Comparing methods with experiment: volume

Gd3Si2S8Br (C2/c)
- calculated, DFT-r2SCAN: 22.51 Å³/atom
- calculated, PBE+U: 22.85 Å³/atom
- experiment: 22.13 Å³/atom (diffraction)

LiCl·H2O (Cmcm)
- calculated, DFT-r2SCAN: 11.06 Å³/atom
- calculated, DFT-PBEsol: 10.72 Å³/atom
- calculated, MACE-MPA-0+D3(BJ) (machine-learned potential): 11.39 Å³/atom
- calculated, r²SCAN+rVV10: 10.81 Å³/atom
- calculated, DFT-PBE: 11.51 Å³/atom
- experiment: 11.26 Å³/atom (173 K, diffraction)
- experiment: 11.10 Å³/atom (diffraction)

PbRe2O8 (P31m)
- calculated, DFT-r2SCAN: 15.75 Å³/atom
- experiment: 15.33 Å³/atom (diffraction)

C20H19O4NS (P1)
- calculated, r²SCAN+rVV10: 9.51 Å³/atom
- calculated, r²SCAN+D4: 9.69 Å³/atom
- experiment: 9.92 Å³/atom (153 K, diffraction)

CsSe4 (Pbcm)
- calculated, r²SCAN+rVV10: 32.85 Å³/atom
- experiment: 33.06 Å³/atom (diffraction)

AgAsSe3F6 (C2/m)
- calculated, r²SCAN+rVV10: 16.69 Å³/atom
- experiment: 17.28 Å³/atom (173 K, diffraction)

SrNiP2O7 (P21/c)
- calculated, r²SCAN+U: 12.55 Å³/atom
- experiment: 12.49 Å³/atom (diffraction)

C6H16Cl2CuN8O2S2 (P21/c)
- calculated, r²SCAN+rVV10: 10.25 Å³/atom
- experiment: 10.73 Å³/atom (298 K, diffraction)

KLiSi2O5 (P21)
- calculated, r²SCAN+rVV10: 12.79 Å³/atom
- calculated, DFT-PBEsol: 13.4 Å³/atom
- calculated, DFT-PBE: 13.73 Å³/atom
- calculated, DFT-r2SCAN: 13.07 Å³/atom
- calculated, DFT-HSE06: 13.35 Å³/atom
- experiment: 12.99 Å³/atom (150 K, diffraction)

Li3Zn2Sn4 (P63/mmc)
- calculated, DFT-PBE: 22.3 Å³/atom
- calculated, r²SCAN+rVV10: 21.33 Å³/atom
- calculated, DFT-r2SCAN: 21.65 Å³/atom
- experiment: 21.82 Å³/atom (293 K, diffraction)

C10H12Br2CuN4O2 (P-1)
- calculated, r²SCAN+D3(BJ): 10.54 Å³/atom
- calculated, r²SCAN+D3(BJ)-ATM: 10.68 Å³/atom
- calculated, HSE06+D3(BJ): 10.75 Å³/atom
- calculated, rVV10: 10.63 Å³/atom
- calculated, r²SCAN+rVV10: 10.39 Å³/atom
- experiment: 10.84 Å³/atom (123 K, diffraction)

C4H2N5O6Rb (Pc)
- calculated, r²SCAN+rVV10: 11.73 Å³/atom
- experiment: 12.11 Å³/atom (170 K, diffraction)